Computed values

tetragonal Mg3YCu4 (P4/mmm, no. 123) was studied in PET-OMAD-S (machine-learned potential) (remark: without LO-TO splitting), where its highest zone-center phonon frequency equals 277 cm⁻¹.
Within WC, orthorhombic Ca2PdO4 (Cmmm, no. 65) is found to have a mean electron effective mass of 1.44 electron masses.
In2BiSbS2 (Cm) was studied in r2SCAN+D3(BJ), where its formation energy equals -0.47 eV per atom.
Within AM05, eta-AuSn4 (Ccce, no. 68) (biaxially strained by +0.8% in the (010) plane) is found to have a density of states within about 0.2 eV of the Fermi level of 0.443 states/eV per atom, an energy relative to the unstrained cell of 0.953 meV/atom and a mean in-plane stress, positive in tension of 0.618 GPa.
Within MS2, cubic LiRhGa2 (Fm-3m, no. 225) is found to have a volume of 13.5 Å³ per atom. In experiments on it, the volume is 13.55 Å³/atom (diffraction).
rhombohedral Cu3TaS3Te (R3m, no. 160) was studied in TM, where its volume equals 21.1 Å³ per atom.
Within HSE06 hybrid DFT, ZrMo3B4 (Pmm2) (remark: doubtful: it includes the strain energy of another functional's geometry) is found to have a formation energy of -0.63 eV per atom.
Within r2SCAN meta-GGA, tetragonal HfTiAl2 (P4/mmm, no. 123) is found to have a density of states within about 0.2 eV of the Fermi level of 0.718 states/eV per atom, a mean Fermi velocity of 4.581 10⁵ m/s, a Drude plasma energy (mean over directions) of 5.197 eV, a Drude plasma energy (in the basal plane) of 5.391 eV, a Drude plasma energy (along c) of 4.787 eV and a resistivity times mean free path, ρλ (mean over directions) of 9.440 10⁻¹⁶ Ω m².
Within HSE06+D3(BJ), tetragonal CaMnAs (P4/nmm, no. 129) (constrained to the BaMnAs lattice) (remark: doubtful: it relaxed to a cell whose proportions differ from the given one's by over 8%) is found to have a calculated band gap of 0.00 eV.
AuBiS2 (R-3m) (+1.5% biaxial strain in the (0001) plane) was studied in HSE06 hybrid DFT, where its lowest optical phonon at the zone centre (negative if imaginary) equals 34.37 cm⁻¹.
Within r2SCAN meta-GGA, ZnSnF6 (Fm-3m) is found to have a static dielectric constant of 5.5.
Within r2SCAN meta-GGA, tetragonal PdAuAgIn (I-4m2, no. 119) (under biaxial strain of -3.6% in the (100) plane, other dimensions fixed) (remark: without LO-TO splitting) is found to have a highest zone-center phonon frequency of 197 cm⁻¹.